crystal	space group	system	theory	remark	EA [eV]	experiment
(11$\bar{2}$0)-oriented rhombohedral Ga$_2$CS surface	#160	10.5 Å film	revPBE+D3(BJ)	-	3.87	-
(11$\bar{2}$0)-oriented rhombohedral PtCoOSe surface	#160	6.3 Å film	revPBE	-	4.73	-
(110)-oriented B2 potassium iodide surface	-	6.1 Å film	PBE+SOC	-	1.41	KI (Fm-3m): electron affinity 1.2 eV
Sr2HfSnO6	I4/m	(100) surface, 11.3 Å film	r²SCAN+D3(BJ)	-	2.99	-
(11$\bar{2}$0)-oriented trigonal ordered Cd$_{0.5}$Zn$_{0.5}$S$_{0.5}$Se$_{0.5}$ surface	#156	6.2 Å film	PBE	-	3.95	-
(100)-oriented tetragonal indium gallium antimonide In$_2$GaSb$_3$ surface	#119	9.0 Å film	r²SCAN+D4	-	3.98	-
GeSi$_3$H	-	two-dimensional (2D) nanosheet, with F for the outermost H	HSE06@PBE	-	6.11	-
AlSb	F-43m	(110) surface, 17.6 Å film	LDA	-	4.34	electron affinity 3.6 eV ((110) face, photoelectric threshold minus the band gap)
(100)-oriented orthorhombic ordered Y$_2$Se$_{0.5}$S$_{0.5}$Te$_2$ surface	#44	6.7 Å film	LDA	-	3.86	-
delafossite CuYO2	R-3m	(11-20) surface, 3.5 Å film	PBEsol	-	2.34	-
(010)-oriented orthorhombic titanium dioxide surface	#62	7.5 Å film	RPBE	-	4.31	TiO2 (rutile, P42/mnm): electron affinity 3.9 eV (approximate)
InGaSe2	-	sheet	HSE06	doubtful	3.78	-
monoclinic HfSnS$_3$Se	#8	two-dimensional (2D) nanosheet, 2 layers	vdW-DF-cx	doubtful	6.21	-
hexagonal TlGaSeTe	#186	two-dimensional (2D) nanosheet, 1 layer	PBE+D3+SOC	doubtful	4.51	-
monoclinic ordered In$_{0.5}$Ga$_{0.5}$Se$_{0.5}$Te$_{0.5}$	#8	two-dimensional (2D) nanosheet, 1 layer	HSE06@PBE	doubtful	3.81	-
Bi$_3$Sb$_5$S$_6$Se$_6$	-	two-dimensional (2D) nanosheet	HSE06	doubtful	4.45	-